We ran LDA (VWN) on B2 MnPd [Pm-3m] (+2% uniaxial strain along [001], other dimensions held) and found that its calculated band gap is 0.00 eV. When unstrained MnPd (P4/mmm) is measured, the band gap is 0 eV (metallic, no gap).
When PdNiGe₂ [P2₁/m, no. 11] (ε_biax = +2% in the (001) plane) is calculated with DFT-PBEsol, the longest distance from Ni to its first shell of neighbours is 2.941 Å and the strain normal to the (001) plane is -2.431 %.
When AgAuSn₈ [C222, no. 21] is calculated with DFT-r2SCAN, the formation energy is 0.09 eV/atom.
We ran vdW-DF2 on rock-salt HfC and found that its volume is 13.2 Å³/atom.
When Sn2ZrTiO6 [Pmm2] is calculated with DFT-PBEsol, the calculated smallest direct gap is 1.481 eV.
We ran DFT-r2SCAN on A15 V3Si [Pm-3n] and found that its lattice constant a is 4.682 Å, its density is 5.853 g/cm³, its mean distance to the nearest neighbour is 2.410 Å, its shortest distance from V to its first shell of neighbours is 2.341 Å and its longest distance from V to its first shell of neighbours is 2.867 Å. In experiments on V3Si (Pm-3n), a = 4.728 Å (A15) and the density is 5.7 g/cm³ (298 K).
When ZrSi₄CGe₄ [Cm, no. 8] is calculated with PET-MAD-S 1.6 (machine-learned potential), the volume is 19.7 Å³/atom.
When AlTaO₄ [I4₁md, no. 109] (ε_biax = -1.5% in the (001) plane) is calculated with HSE06@PBE, the calculated band gap is 4.50 eV.
When a two-dimensional structure of CrPCl (+2% in-plane uniaxial strain perpendicular to the shortest lattice vector) is calculated with HSEsol (remark: doubtful), the electron affinity is 5.30 eV.
When a two-dimensional structure of ZrSnS₂Se₂ (under an in-plane biaxial strain of +3%) is calculated with DFT-HSE06, the calculated smallest direct gap is 1.167 eV.
We ran DFT-HSE06 on In5GaP5Sb [P3m1] (on the lattice of In5GaAs5Sb) and found that its calculated band gap is 0.00 eV.
We ran PBE+D3(BJ) on As₂Se₃ [C2/m, no. 12] and found that its lattice constant a is 13.25 Å, its lattice constant b is 3.749 Å, its lattice constant c is 9.278 Å, its density is 5.607 g/cm³, its mean distance to the nearest neighbour is 2.533 Å and its β of the conventional cell is 96.02 °. As measured, As2Se3 (C2/m) has a = 13.37, b = 3.73, c = 9.31 Å (powder, diffraction, on the paper's own axes). As measured, As2Se3 (amorphous, glass) has a density of 4.69 g/cm³.
When CdAl2Se2Te2 [C2] (C2 order with 67% unlike pairs) is calculated with DFT-PBEsol, the volume is 28.6 Å³/atom.
When Ruddlesden-Popper Sr2TiO4 [I4/mmm] (at 2 GPa) is calculated with DFT-r2SCAN, the lattice constant a is 3.876 Å, the lattice constant c is 12.55 Å, the density is 5.055 g/cm³, the mean distance to the nearest neighbour is 2.102 Å, the shortest distance from O to its first shell of neighbours is 1.938 Å and the longest distance from O to its first shell of neighbours is 1.988 Å. When Sr2TiO4 (I4/mmm) at ambient pressure is measured, the density is 4.7 g/cm³. When Sr2TiO4 (K2NiF4 type, I4/mmm) at ambient pressure is measured, a = 3.886, c = 12.597 Å.
We ran DFT-PBE on TiMoN₂ [P6₃/mmc, no. 194] and found that its density is 7.188 g/cm³, its mean distance to the nearest neighbour is 2.156 Å, its lattice constant a is 2.864 Å, its lattice constant c is 11.18 Å and its mean distance from the Ti site to its 6 nearest neighbours is 2.147 Å.
When NaS [Fm3̄m, no. 225] is calculated with DFT-r2SCAN (remark: doubtful: it includes the strain energy of another functional's geometry), the energy relative to the P63/mmc structure is 602.2 meV/atom.